compound, symmetry, measured, method, modulus of rigidity (G) [GPa], elastic modulus [GPa]
MnFe4NSe4, P2/c, -, r2SCAN, 12, 28
TiCuGe, I4/mmm, -, r2SCAN, 73, 189
BaTiN2, P3121, -, r2SCAN, 55, 140
Ga6Te5Se, "P-1, triclinic", -, r2SCAN+rVV10, 15, 37
Ta26C27, Fm-3m, -, r2SCAN, 219, 536
Lu8InAl7O24, "P-1, triclinic", -, r2SCAN, 114, 290
CuFe2O4, P4122, "CuFe2O4 (phase not stated): Young's modulus 150 GPa (298 K, approximate)", r2SCAN, 63, 169
MgGeP2, I-42d, -, r2SCAN, 35, 91
PbCu4Au3O12, "Im-3, cubic", -, r2SCAN, 81, 212
NdCu4P2, "R-3m, rhombohedral", -, r2SCAN, 44, 118
monoclinic digallium triselenide, -, Ga2Se3 (F-43m): Young's modulus 60.5 GPa (Berkovich nanoindentation), r2SCAN, 23, 57
Cs2VSbSeS4, "Pnma, orthorhombic", -, r2SCAN+rVV10, 5, 13
MoRe2C, "P3m1, trigonal", -, r2SCAN, 161, 420
GdGe16PTe30, "P1, triclinic", -, r2SCAN+rVV10, 10, 26
ZnHPTeO6, "P2_1, monoclinic", -, r2SCAN+D4, 27, 69
Ag2Ga2Te3S, "C2, monoclinic", -, r2SCAN+rVV10, 17, 46